## Rh4Pd4Zn6Te (I4mm)
DFT (r2SCAN) results
volume per atom: 15 Å³/atom

## ZrCd (Cmcm)
DFT (PBEsol) results
volume per atom: 22 Å³/atom

## Rb2MgS3 (P-1)
r²SCAN+rVV10 results
volume per atom: 29 Å³/atom

## WSi (P4/nmm)
DFT (r2SCAN) results
volume per atom: 14 Å³/atom

## ZnBeS2 (Pca21)
hybrid DFT (HSE06) results
volume per atom: 17 Å³/atom

## In8Ge6O20(BO4)(PO4) (P1)
DFT (r2SCAN) results
volume per atom: 12 Å³/atom

## MnCo5N2 (Cmmm)
DFT (r2SCAN) results
volume per atom: 10 Å³/atom

## InVI3 (Cmcm)
r²SCAN+rVV10 results
volume per atom: 33 Å³/atom

## Ti2B3 (Cmcm)
DFT (r2SCAN) results
volume per atom: 9 Å³/atom

## NaCl-type magnesium telluride
r²SCAN+rVV10 results
volume per atom: 26 Å³/atom
lab value: MgTe (P63mc): volume 33.00 Å³/atom (diffraction)

## YCu2ScTeSe3 (Pm)
hybrid DFT (HSE06) results
volume per atom: 24 Å³/atom

## La16Rh15In8C (Imm2)
DFT (r2SCAN) results
volume per atom: 23 Å³/atom

## Y2ZnF8 (P21/c)
DFT (r2SCAN) results
volume per atom: 12 Å³/atom

## LiCd11Zn11BO24 (P1)
B3LYP results
volume per atom: 14 Å³/atom

## Ba4LaS5 (I4/m)
r²SCAN+rVV10 results
volume per atom: 31 Å³/atom

## arsenic(III) telluride (C2)
r²SCAN+rVV10 results
volume per atom: 32 Å³/atom
lab value: As2Te3 (C2/m): volume 28.45 Å³/atom (diffraction)

## Ti3(AsO4)4 (Fd-3)
hybrid DFT (HSE06) results
volume per atom: 16 Å³/atom

## hexagonal Sb2Te
r²SCAN+rVV10 results
volume per atom: 32 Å³/atom

## Hg2Cd5Zn2Te3Se6 (I-4m2)
r²SCAN+rVV10 results
volume per atom: 29 Å³/atom

## Sb2SiO5 (C2/c)
hybrid DFT (HSE06) results
volume per atom: 14 Å³/atom

## EuAg23MgAl7F48 (P1)
DFT (r2SCAN) results
volume per atom: 13 Å³/atom

## K3NbTeS3 (Pm)
r²SCAN+rVV10 results
volume per atom: 31 Å³/atom

## Fe2Al3 (C2/m)
DFT (r2SCAN) results
volume per atom: 13 Å³/atom

## La3AsN (Pnma)
DFT (r2SCAN) results
volume per atom: 25 Å³/atom

## Ta2Si2C5 (P-3m1)
DFT (r2SCAN) results
volume per atom: 11 Å³/atom

## Ba2Pd6Si (R-3m)
DFT (r2SCAN) results
volume per atom: 20 Å³/atom

## CsKSn2O3 (R-3m)
DFT (r2SCAN) results
volume per atom: 24 Å³/atom

## Ni7FeO8 (Fm-3m)
r²SCAN+U results
volume per atom: 9 Å³/atom

## Cs3ICl2 (P4/mmm)
r²SCAN+rVV10 results
volume per atom: 38 Å³/atom

## Li4Co2Al5 (Cmcm)
DFT (r2SCAN) results
volume per atom: 13 Å³/atom

## Ta2W5 (C2/m)
DFT (r2SCAN) results
volume per atom: 16 Å³/atom

## IrCu (R-3m)
DFT (r2SCAN) results
volume per atom: 13 Å³/atom